Simulation summary

ωB97X-D3(BJ) run on gas-phase insertion TS for BCl3 + SiF2 → BCl2SiClF2, on the S = 0 spin surface finished: length of the breaking B–Cl bond = 1.79 Å, Mayer bond order of the scissile boron–chlorine bond = 1.16, forming B–Si bond length = 2.54 Å, MBO of the forming B–Si bond = 0.36, forming Si–Cl bond length = 2.88 Å, MBO of the forming Si–Cl bond = 0.18
r²SCAN run on Tl9Pd13 (space group P-3m1) finished: a-axis length = 9.073 Å, cell length c = 5.696 Å; vs observed: a = 8.958, c = 5.623 Å (diffraction)
r2SCAN+rVV10 run on a free-standing (010) film of 8 cation layers cut from polar orthorhombic (Pca21) ZrO2, polar axis c, bare (remark: not checked against measurements; the k-mesh can miss a band edge) finished: IP (average of both sides) = 7.38 eV, average electron affinity (EA) of the top and bottom surfaces = 3.26 eV, calculated VBM–CBM gap (counting any surface states) = 4.1 eV
DD-RSH-CAM run on monoclinic HfO2 (space group P21/c), Cd on Hf's site (remark: a further charge may be stable) finished: maximum stable charge state, q_max = 2 e, lowest stable defect charge state = -2 e
r2SCAN ΔSCF run on amorphous form of Ga2O3, O atom (neighbours Ga at 1.80 Å (which has 4 O), Ga at 1.87 Å (4 O), Ga at 1.93 Å (4 O); 2.11 Å from the defect) at an O vacancy holding one H (charge -1; as H on metal; the missing O was bonded to 3 Ga; nearest metals Ga at 1.6 Å, Ga at 1.9 Å, Ga at 2.4 Å, Ga at 3.2 Å and Ga at 3.5 Å) (remark: not checked against measurements; a learned potential made the glass; metals trap two of the electrons, and in HSE06 such forms are almost never as stable as charge +1; without the cell's charged background, about 0.2 eV higher per unit of positive charge) finished: O 1s XPS binding energy shift vs. the mean over O atoms in the defect-free film = 0.08 eV
HSE06 on r2SCAN geometries run on amorphous GaZnO_x (Ga/Zn = 5/1), Ga atom (bonded to 4 O; 2.86 Å from the defect) at an O vacancy holding one H (charge -1; as H on metal; the missing O was bonded to 2 Ga and 1 Zn; nearest metals Ga at 1.2 Å, Ga at 1.8 Å, Zn at 2.5 Å, Ga at 3.3 Å and Ga at 3.3 Å) (remark: such values missed their lab check; a learned potential made the glass; metals trap two of the electrons, and in HSE06 such forms are almost never as stable as charge +1) finished: ⁷¹Ga quadrupolar coupling constant C_Q = 29.3 MHz
HSE06 (partly with r2SCAN force constants) + T-matrix and Boltzmann transport run on magnesium oxide, F_i defect, defects of charge -1 at 1 × 10²⁰ cm⁻³, no scattering by free electrons or holes (remark: the same calculation in r2SCAN missed its lab check on dopants that give free carriers; the defect's scattering is probably a little low; may not be converged in the phonon mesh) finished: phonon thermal conductivity at 200 K = 48.6 W/m-K, phonon thermal conductivity at 400 K = 28.3 W/m-K, phonon thermal conductivity at 600 K = 19.3 W/m-K
harmonic transition-state theory on optB88-vdW//rev-vdW-DF2 run on Langmuir-Hinshelwood step hfac* + H2O* → Hhfac* + OH* on Rh(211), Hhfac: hexafluoroacetylacetone (enol), hfac: hexafluoroacetylacetonate (remark: the same calculation in rev-vdW-DF2 missed its lab check on barriers) finished: lg(kf/s⁻¹) at 200 °C, site-normalised, unit coverages = 8.1, lg(kf/s⁻¹) at 300 °C, site-normalised, unit coverages = 8.7, lg(kf/s⁻¹) at 400 °C, site-normalised, unit coverages = 9.0, log10 of the reverse rate constant in s⁻¹ at 300 °C, per site at unit coverages = 7.1
transition-state theory on r2SCAN+rVV10 run on amorphous Al2SiO5, reaction Al-O + H2O → Al-OH + H-O of one molecule with one Al-O bond, at one 1.81 Å bond picked as typical, with the attacked Al bonded to 4 O, and the leaving O to 3 Al at angles of 110° and 115° to the bond (remark: not checked against measurements; a learned potential made the glass; other bonds change too; the search is unsure in glasses with a metal; includes the molecule's move from another atom, where it may react more easily; the attacked bond doesn't fully break; no tunnelling or back reaction) finished: log10 of the first-order rate constant in s⁻¹ at 400 °C for a molecule adjacent to the bond = -2.6, log10 of the first-order rate constant in s⁻¹ at 900 °C for a molecule adjacent to the bond = 4.0
optB88-vdW//rev-vdW-DF2 run on SiClI2 on the Si-terminated IrSi(011) surface (axes b < a < c) (remark: the same calculation in rev-vdW-DF2 missed its lab check; some starts fell apart, so it may be short-lived) finished: formation energy ΔEf with respect to gaseous HCl, SiH4, HI and H2 = -4.14 eV
r2SCAN-D4/SMD//B3LYP-D4 with 12 explicit outer waters run on formation of [Ru(C4H4NO2)(H2O)5]²⁺ from [Ru(H2O)6]³⁺ and C4H4NO2⁻ in aqueous solution with release of H2O, ligand, in any protonation state: succinimidate (remark: the same calculation in ωB97M-V/SMD missed its lab check; the method's mean absolute error on like measurements is 1.9 log units; a structure keeps a stray imaginary mode) finished: log10 of the complex formation constant at 25 °C = 15.3
LAK ΔSCF on r2SCAN geometries run on amorphous GaZnO_x (Ga/Zn = 2/1), Ga atom (with a share of the trapped electrons; neighbours O at 1.88, 1.90 and 1.95 Å; nearest metal Ga at 2.40 Å; 2.98 Å from the defect) at an O vacancy holding one H (charge -1; as H on metal; the missing O was bonded to 3 Ga; nearest metals Ga at 1.9 Å, Ga at 1.9 Å, Ga at 2.3 Å, Zn at 3.2 Å and Ga at 3.3 Å) (remark: not checked against measurements; a learned potential made the glass; metals trap two of the electrons, and in HSE06 such forms are almost never as stable as charge +1; without the cell's charged background, about 0.2 eV higher per unit of positive charge) finished: Ga 2p XPS binding energy shift vs. the mean over Ga atoms in the defect-free film = -0.60 eV
LDA run on wurtzite GaN with In on 33.3% of the cation sites, (0001) film at 0% biaxial strain, one quasi-random Ga32In16N48 cell (remark: not checked against measurements) finished: static dielectric constant in the c-plane, strain-clamped = 11.00, ε33^S (static) = 12.15
r2SCAN+rVV10//rev-vdW-DF2 run on the reaction SiClF3* → SiClF2* + F* on Co/Si-terminated CoSi(100) (remark: not checked against measurements; the slab's lower magnetic state isn't used) finished: surface reaction energy ΔE, each adsorbate in its own cell = -0.63 eV
CCSD(T)//PBE0-D3(BJ) run on gas-phase reaction InCl(OiPr)2 → In(OiPr)2 + Cl (remark: not checked against measurements) finished: BDE_298 = 370.8 kJ mol⁻¹
harmonic transition-state theory on RPBE//rev-vdW-DF2 run on the reaction SiHF3* → SiHF2* + F* on Si-terminated C49-TiSi2(021) (axes a < c < b) finished: log10(kf/s⁻¹) at 200 °C = 2.3, log10(kf/s⁻¹) at 300 °C = 3.9, log10(kf/s⁻¹) at 400 °C = 5.0, log10 of the reverse rate constant in s⁻¹ at 300 °C, per site at unit coverages = 5.7, log10 of the fraction of gas-phase collisions with the surface that lead to reaction at 300 °C = -12.0